Calculations on Hg6SSe5 (#146) with r²SCAN yield a ρ_calc of 7.792 g/cm³, a mean nearest-neighbour distance of 2.625 Å, a cell length a of 7.516 Å, a unit-cell edge length c of 21.30 Å and a mean distance d_avg of the 4 nearest atoms from the Hg site of 2.661 Å.

With DFT-LDA, we obtain for LaPd2As2 (I4/mmm) (-1% biaxial strain in the (001) plane) a N(E) within ~0.2 eV of EF of 0.314 states/eV per atom, an E_strained − E_unstrained of 1.490 meV per atom and a mean in-plane stress σ∥ (positive = tensile) of -1.326 GPa.

With PET-OMat-S (machine-learned potential), we obtain for Sn3SiC4 (#215) (-1.2% (001) biaxial strain) an E_strained − E_unstrained of 3.454 meV per atom and a mean in-plane stress σ∥ (positive = tensile) of -3.180 GPa.

With GGA-PBE, we obtain for europous oxide (#225) (under uniaxial strain of +0.5% in the [111] direction) a cell length a of 5.061 Å, a ρ_calc of 8.607 g/cm³, a mean nearest-neighbour distance of 2.530 Å, a minimum first-shell distance around Eu of 2.530 Å, a longest Eu–neighbour distance in the first coordination sphere of 2.530 Å and a mean transverse normal strain of -0.125 %. In experiments on unstrained EuO (B1 (NaCl), Fm-3m), the density is 8122 kg/m³. In experiments on unstrained EuO (Fm-3m), a = 5.141 Å.

With SevenNet-l3i5 (machine-learned potential), we obtain for zinc-blende CdS (F-43m) (+1.5% biaxial strain in the (111) plane) a volume of 26.6 Å^3/atom. As measured, unstrained CdS (F-43m) has a volume of 24.81 Å³/atom (diffraction).

With GGA-PBEsol, we obtain for strontium hafnium oxide (#194) (cell parameters taken from SrTiO3) a theoretical band gap of 3.28 eV. Measurements on unstrained SrHfO3 (cubic perovskite, Pm-3m) find a band gap of 6.1 eV.

With PET-MAD-S 1.6 (machine-learned potential), we obtain for Si5GeP8 (#9) a Hill shear modulus of 36.19 GPa, an E_VRH of 91.12 GPa, a ν_VRH of 0.259, a polycrystalline longitudinal sound velocity of 6.521 km/s, a transverse elastic wave velocity in the polycrystal of 3.720 km/s and a θD from elastic constants of 446.9 K.

With GGA-PBE, we obtain for Ga6NP3Sb2 (#156) (cell parameters taken from Al6NP3Sb2) (remark: doubtful) a N(E) within ~0.4 eV of EF of 0.086 states/eV per atom.

With DFT-LDA, we obtain for MnFe3 (P4/mmm) a N(E) within ~0.2 eV of EF of 1.180 states/eV per atom, a spin polarisation in the vicinity of the Fermi level of 39.72 % and a max. atomic spin moment ms of 2.096 μB.

With GGA-PBEsol, we obtain for alpha-titanium (under uniaxial strain of +2.25% in the [0001] direction) a mean transverse normal strain of -0.657 %.

With SevenNet-l3i5 (machine-learned potential), we obtain for BaSr2Ti3O9 (#123) a volume of 12.6 Å^3/atom.

With GW (G0W0 from LDA), we obtain for LiSbTe2 (#164) (under uniaxial strain of -3% in the [0001] direction) a theoretical Eg^dir of 0.912 eV.